Simulation summary

[HSE06] BaSrTi2O6 [P4/mmm], +1.6% biaxial strain in the (001) plane: calculated minimum direct band gap = 3.398 eV [experiment: BaSrTi2O6 (alloy, Pm-3m): smallest direct gap 3.96 eV (film, optical transmittance)]